Simulation summary

HSE06+D3(BJ) gives C12H10Cl2HgN2O4 [No. 2] (P = 0.5 GPa) a calculated E_gap of 3.3 eV.
MS2 predicts that the hafnium tin oxide HfSnO4 [No. 115] (P = 6 GPa) has a harmonic mean of the directional hole effective masses of 1.412 m₀.
HSE06 gives As2Ga3P [No. 119] a calculated smallest valence-to-conduction band gap at the same k-point of 1.812 eV.
HSE06 gives MnCu2Zn [P4/mmm] (-0.5% biaxial strain in the (001) plane) a calculated E_gap of 0.0 eV.
HSE06 predicts that a two-dimensional crystal of InSiTe3 has a calculated E_gap of 1.5 eV.
SevenNet-0 (machine-learned potential) predicts that Ti3Ni5Al2 [P4/mmm] has a formation enthalpy of -0.5 eV per atom.
PBEsol gives CN4Ta5 [No. 166] a V/N of 11 Å³ per atom.
r2SCAN predicts that the europium bismuth antimonide Eu2BiSb2 [No. 71] (P = 2 GPa) has a calculated E_gap of 0.0 eV.
HISS gives the calcium scandium oxide Ca6Sc2O [No. 225] a calculated E_gap of 0.0 eV.
r2SCAN+D3(BJ)-ATM predicts that AuCs2K3O2Te [No. 115] has a V/N of 33 Å³ per atom.
HSE06 gives Al2O6Te [No. 162] (biaxial ε∥ = +3%, (11-20) plane) an effective mass of electrons of 0.32 m₀.
HSE06 gives CaCu2Al [R-3m] (remark: without LO-TO splitting) a highest phonon wavenumber at q = 0 (without LO–TO splitting) of 319 cm-1.
HSE06 gives Zn6CAs2 [P-31m] (at 10 GPa) an electronic density of states near the Fermi level (within about 0.2 eV) of 0.144 states/eV per atom.
PBEsol gives the sodium scandium sulfide NaScS2 [No. 166] (-3% strain applied along the [11-20] axis) a total energy per atom referenced to zero strain of 6.283 meV per atom and an applied uniaxial stress (σ > 0 for tension) of -3.337 GPa.
r2SCAN gives BaZnSb2 [P4/nmm] a cell parameter a of 4.470 angstrom, a c of 12.18 angstrom, a calculated density of 6.091 g/cm^3, a ⟨dNN⟩ of 3.057 angstrom, a shortest Ba–neighbor distance in the first coordination shell of 3.564 angstrom and a maximum first-shell bond length around barium of 3.947 angstrom. Experiment gives BaZnSb2 (SrZnBi2 type, I4/mmm) a density of 6.12 g/cm³ (single crystal, X-ray density, X-ray diffraction).
HSE06 gives Nb3Al2Mo4 intermetallic [No. 164] a V/N of 16 Å³ per atom.
LDA predicts that CaZrO3 [R-3c] has a harmonic mean of the directional hole effective masses of 0.741 m₀.
r2SCAN predicts that Ga4Sb2SeSn [No. 121] has a C33 of 79.91 GPa, a C44 of 38.53 GPa, a Hill-averaged Poisson ratio of 0.248, a vL (polycrystal) of 4.148 km/s, a transverse elastic wave velocity in the polycrystal of 2.402 km/s and a Debye characteristic temperature from elastic data of 261.7 K.
BEEF-vdW predicts that the vanadium titanium rhenium sulfide V2TiReS8 [No. 25] (Pmm2-type order, 0% pairs of dissimilar atoms) has an electronic density of states near the Fermi level (within about 0.4 eV) of 0.352 states/eV per atom, a DOS spin polarization near EF of -26.10 % and a largest local spin magnetic moment μ_spin of 0.883 μ_B.
WC gives the barium zirconium oxide BaZrO3 [No. 140] (applied [100]–[001] shear of +2.25%) (remark: doubtful) a harmonic mean of the directional hole effective masses of 1.555 m₀.
BEEF-vdW predicts that Sn2Ge2Si3 [R3m] (-0.8% biaxial strain in the (0001) plane) has a total energy per atom referenced to zero strain of 1.536 meV per atom and a mean biaxial stress (tension positive) of -1.127 GPa.
PBEsol gives MnFe5Pd2 intermetallic [No. 47] (biaxial ε∥ = +2%, (001) plane) a V/N of 13 Å³ per atom.
PBEsol predicts that In3Ga2Bi5 [P4/mmm] has a calculated E_gap of 0.0 eV.
TPSS predicts that the indium tungsten oxide In6WO12 [No. 148] has a V/N of 13 Å³ per atom. Measurements on it find a volume of 12.19 Å³/atom (diffraction).
SG4 predicts that F2Xe [No. 139] has a calculated smallest valence-to-conduction band gap at the same k-point of 3.134 eV.
WC gives Ta2CrFe intermetallic [No. 131] an electronic density of states near the Fermi level (within about 0.4 eV) of 0.752 states/eV per atom, a DOS spin polarization near EF of 20.58 % and a largest local spin magnetic moment μ_spin of 0.696 μ_B.
r2SCAN predicts that Co3Pt2PdNi2 intermetallic [No. 47] (+2.4% strain applied along the [001] axis) has a R at 589 nm of 68.82 %, a 589 nm refractive index of 2.654, a 193 nm refractive index of 1.167 and a k at 193 nm of 1.640.
r2SCAN gives Mn2SeTe [No. 59] (ε_biax = +3% in the (001) plane, all other strains zero) (remark: not the ground state) a calculated E_gap of 0.0 eV. Experimentally, Mn2SeTe (alloy, P63mc) has a band gap of 2.7 eV (film, UV-visible optical transmission).
PBEsol gives Ca2HgO2Br2 [C2/m] a V/N of 21 Å³ per atom.
PBEsol+DMFT gives Fe2Gd2O3Se2 [No. 139] a maximum long-time d-shell magnetic moment in the paramagnetic phase of 3.735 μ_B and a maximum instantaneous local moment of a d shell of 3.774 μ_B.
PBEsol predicts that L12 Al3Zr has a calculated density of 4.233 g/cm^3, a ⟨dNN⟩ of 2.880 angstrom, a cell parameter a of 4.072 angstrom and a mean distance d_avg of the 12 nearest atoms from the Al site of 2.880 angstrom. As measured, it has a = 4.05 Å (L1_2, precipitate in Al-Li alloys). As measured, Al3Zr (tetragonal, I4/mmm) has a density of 4.1 g/cm³.
r2SCAN predicts that GeO4W [No. 52] (biaxial ε∥ = -2%, (001) plane) has a maximum first-shell bond length around tungsten of 2.077 angstrom and a strain along the (001) plane normal of 1.556 %.